Simulation summary

Crystal; Symmetry; experimental value; Method; Result
ZnMoO₄; P-1, No. 2; optical gap 3.96 eV (roughly, as the cut-off of a 2 mm thickness, at an unstated temperature, by optical transmission, on a single crystal), density 4.34 g/cm³; HSE06; "calculated least direct gap 5.37 eV; density 4.26 g/cm³; energy above competing phases -23 meV/atom"
FeGeO3 clinopyroxene; C2/c; -; HSE06; "calculated least direct gap 1.81 eV; density 5.09 g/cm³; energy above competing phases 1 meV/atom"
LiMgSbO₄; Imma, No. 74; -; HSE06; "calculated least direct gap 4.72 eV; density 4.55 g/cm³; energy above competing phases 8 meV/atom"
Nb9O21(AsO4); C2; -; HSE06; "calculated least direct gap 3.85 eV; calculated band gap with spin-orbit coupling 3.75 eV"
CaGeSe₂; Pm, No. 6; -; r2SCAN+rVV10; calculated least direct gap 0.95 eV
Cu₄TiS₄; I-42m, No. 121; -; HSE06; calculated least direct gap 2.74 eV
SrTe₃O₈; P4₂/m, No. 84; -; HSE06+D3; "calculated least direct gap 3.98 eV; calculated band gap with spin-orbit coupling 3.89 eV; density 6.45 g/cm³; energy above competing phases -39 meV/atom"
ordered Mg₀.₅Zn₀.₅S; I-42d, No. 122; -; HSE06; calculated least direct gap 3.95 eV
CaS; F-43m, No. 216; "CaS (NaCl structure, Fm-3m): smallest direct gap 5.34 eV (2 K, at X); CaS (oldhamite, cubic, Fm-3m): density 2.59 g/cm³"; r2SCANh; "calculated least direct gap 4.84 eV; density 1.93 g/cm³"
SrCuSF; P4/nmm, No. 129; band gap 3.1 eV; HSE06; "calculated least direct gap 2.96 eV; calculated band gap with spin-orbit coupling 2.95 eV"
ordered CdSiAs₁.₅P₀.₅; C2, No. 5; -; HSE06; "calculated least direct gap 1.72 eV; calculated band gap with spin-orbit coupling 1.69 eV"
K₂CuCl₃; Pnma, No. 62; -; HSE06; calculated least direct gap 3.96 eV